1. C15 HfV<sub>2</sub>: PBE average volume per atom 16.3 Å³ per atom; vs experiment: volume = 16.54 Å³/atom (diffraction)